{"formula": "Ti(NO3)4", "sg": "P21/c", "xc": "r2SCAN+rVV10", "bulk modulus K [GPa]": 13}
{"formula": "ordered Mg0.0625Hg0.9375BeTe2", "sg": "I-4, No. 82", "xc": "HSEsol", "calculated band gap with SOC [eV]": 1.65, "theoretical density [g/cm³]": 6.95, "signed distance to the hull of all other phases (positive above) [meV per atom]": 17}
{"formula": "Co7Al3", "sg": "C2/m, No. 12", "xc": "r²SCAN", "volume per atom [Å^3/atom]": 11.4}
{"formula": "BiSnSe2Br", "sg": "Pnma, No. 62", "xc": "r2SCAN+rVV10", "net magnetic moment μ [μ_B/atom]": 0.00}
{"formula": "Mg4GeS6", "sg": "Cc, No. 9", "xc": "HSE06", "calculated band gap [eV]": 3.20}
{"formula": "LiMg15", "sg": "P-6m2, No. 187", "xc": "r²SCAN", "bulk modulus K [GPa]": 38}
{"formula": "Ge(TeO3)2", "sg": "P21/c", "xc": "HSE06", "volume per atom [Å^3/atom]": 15.5, "lab value": "volume 14.81 Å³/atom (293 K, diffraction)"}
{"formula": "Ba2Bi2O5", "sg": "P2_1/c, No. 14", "case": "neutral bismuth vacancy (V_Bi), Bi-rich chemical potentials", "xc": "r2SCAN+rVV10", "E_form [eV]": 4.86}
{"formula": "Ti3P-type Ta3Si (110) surface", "xc": "the study of adsorption in HSE06 (starting from r2SCAN's structures)", "energy of hydrogen adsorption with the Heyd–Scuseria–Ernzerhof (HSE06) functional [eV]": -1.068}
{"formula": "CrZrSbO6", "sg": "P4_2nm, No. 102", "xc": "r2SCAN+U", "calculated E_g^dir [eV]": 2.93, "calculated band gap with SOC [eV]": 2.94}
{"formula": "Ba2MgTeO6 (311) surface", "sg": "Fm-3m, No. 225", "xc": "r2SCAN+rVV10", "γ_surf [J m⁻²]": 1.55}
{"formula": "LaAgSi2", "sg": "Cmcm", "xc": "r²SCAN", "elastic shear modulus [GPa]": 58, "Young modulus [GPa]": 143}